RPBE gives an ErMn2Ge2(103) slab in I4/mmm (remark: on (103), next to Er and Mn) a barrier to splitting gaseous H2 in RPBE of 1.07 eV and a transition-state energy for splitting H2 in RPBE of 1.07 eV.
r2SCAN meta-GGA predicts that the (3-1-21) surface of Ni3RhGa4 in R3 (no spin) has a surface energy of 1.55 J/m2.
G₀W₀@r2SCAN (with r2SCAN's spin-orbit coupling added) predicts that MgBeSn2P4 in I-4 has a calculated least direct gap by G0W0 with spin-orbit coupling of 2.07 eV and a calculated excess of the least direct gap over the band gap by G0W0 with spin-orbit coupling of 0.05 eV.
r2SCAN+U predicts that NdFe3(BO3)4 in R32 (remark: 4f moments left out) has a largest atomic moment of 4.03 μB, a magnetisation of 0.00 T and a lead of parallel spins over the best other order of -20 meV per magnetic atom.
HSE06 hybrid DFT predicts that CuZn2GaS4 in I-42m has an energy of formation of -0.85 eV/atom.
r2SCAN meta-GGA gives Tl2Te3O7 in P-1 a volume of 18.5 Å³/atom.
DFT-LDA predicts that interstitial F in Zr3Al3C5 in P63/mmc has a binding energy of one added F atom of 1.45 eV, a volume that one added F atom takes up of 7.2 Å³ and a change of the cell's net moment with one F atom added of 0.00 μB.
r2SCAN meta-GGA gives Cd31MoO16Te16 in C2 an energy of formation of -0.76 eV/atom.
r2SCAN meta-GGA gives Mn2Ir in Cmmm a shear modulus of 110 GPa and a Young's modulus of 271 GPa.
r2SCAN meta-GGA gives Zr4BN3 in Cmmm a bulk modulus of 234 GPa.
PET-OMat, by heating in classical dynamics gives TmCuGa in Imm2 (temperature: 1200) a temperature of its mean structure's first change of symmetry in dynamics under a universal potential of 862 K.
HSE06+D3 gives HgB2C8N8 in P-3m1 a volume of 16.5 Å³/atom.
DFT (PBEsol) predicts that a NiAs-type titanium monoarsenide(10-10) slab in P6_3/mmc has a work function of 4.63 eV.
G₀W₀@r2SCAN predicts that CsK2Ho(PO4)2 in P-3m1 (remark: 4f levels left out) has a calculated band gap by G0W0 of 8.43 eV.
the study of a defect (r2SCAN, against HSE06's band edges) gives interstitial copper in Ag3NSeO3 in R3c a defect's formation energy in mid-gap, under the growth that favours it of 1.18 eV and an interstitial's formation energy in mid-gap, from its element of 0.59 eV.
r2SCAN meta-GGA predicts that La4ZrN4 in P-3m1 has a density of 6.88 g/cm³, an energy above competing phases of 54 meV/atom, a cohesive energy of 5.93 eV/atom and a states at Fermi level of 0.40 per eV per atom.
r2SCAN meta-GGA gives a Zn4SeS3(110) slab in I-42m a surface energy of 0.51 J/m2.
r2SCAN meta-GGA predicts that a MgPd2Sn2(101) slab in Pmmn has a surface energy of 0.94 J/m2.
r2SCAN meta-GGA gives CaTiSe2 in R-3m a density of 4.55 g/cm³, an energy above competing phases of 104 meV/atom and a cohesive energy of 4.65 eV/atom.
r2SCAN meta-GGA gives pentacopper silicide in R32 a shear modulus of 50 GPa and a Young's modulus of 137 GPa.
r2SCAN+rVV10 predicts that a neutral missing selenium atom in ZrV2Se4 in C2/m has a change of the net moment by a vacancy of 1.12 μB.
r2SCAN+rVV10 predicts that Pb4SCl6 in Cm has an energy of formation of -1.30 eV/atom.
In the lab, TeO3 (R-3c) shows a band gap of 3.1 eV (reanalysis of a published diffuse reflectance spectrum). HSE06 hybrid DFT predicts that TeO3 in R-3c has a calculated least direct gap of 3.11 eV and a calculated band gap with spin-orbit coupling of 3.08 eV.
r2SCAN meta-GGA predicts that a dilute As solute in Ti7TaC8 in Fm-3m has a heat of solution of As on C's site of 1.28 eV, a heat of solution of As on C's site at saturation of 2.44 eV and a change of volume by one atom of As on C's site of 12.5 Å³.
r2SCAN+rVV10 gives a NbSb7F40(1-10) slab in P-1 a surface energy of 0.15 J/m2.
DD-r2SCANH with spin-orbit coupling gives cubic perovskite RbPaO3 an excess of the least direct gap over the band gap by DD-r2SCANH of 0.48 eV.
r2SCAN meta-GGA predicts that Sr2Ca3Pb3 in P6_3/mcm has an energy of formation of -0.64 eV/atom.
RPBE gives a La3Ru2Sn3(100) slab in C2/m an adsorption energy of N by RPBE of -0.54 eV.
r2SCANh predicts that Ca32HfTi7N32 in P1 has a calculated band gap of 2.48 eV.
r2SCAN+rVV10 predicts that the (130) facet of BiMg2O2(PO4) in Cmcm has a surface energy of 1.02 J/m2.
r2SCAN meta-GGA gives CuGaSeS in I212121 an energy of the cheapest swap of two unlike atoms of 1.08 eV.
r2SCAN+rVV10 gives a Hf2SnSb3(120) slab in Pmn2_1 a surface energy of 1.07 J/m2.